DFT results

Q: What does HSE06 give for MgZnO₂ [P3m1]?
A: The calculated smallest direct gap is 3.520 eV.
In experiments on MgZnO2 (alloy, P63mc), the band gap is 4.5 eV (film).

Task: estimate the PET-MAD-S 1.6+D3(BJ) (machine-learned potential) result for HfSnO₄ [Cmmm].
Answer: volume 12.2 Å³ per atom

Q: What does HSE06 give for MnFeIn₂ [Fm-3m]?
A: The formation energy is 0.14 eV per atom.

Q: What does HSE06 give for GdSiO [C2/m]?
A: The volume is 17.8 Å³ per atom.

Q: What does HSE06 give for ZrPt₂S₂Te₄ [P3m1] ((0001)-plane biaxial strain: +0.75%)?
A: The density of states within about 0.2 eV of the Fermi level is 0.264 states/eV per atom.

Q: What does PBEsol give for Ba₂Sc₂P₂C [I4/mmm]?
A: The density is 4.520 g/cm³, the mean distance to the nearest neighbour is 2.559 Å, the lattice constant a is 4.421 Å, the lattice constant c is 16.49 Å and the mean distance from the C site to its 4 nearest neighbours is 2.210 Å.

Q: What does SCAN+rVV10 give for CdInGaSe₂Te₂ [C2]?
A: The formation energy is -0.51 eV per atom.

Task: estimate the r2SCAN result for TaSi [Pnma] (+0.5% uniaxial deformation along [001]) (remark: without LO-TO splitting).
Answer: highest zone-center phonon 450 cm⁻¹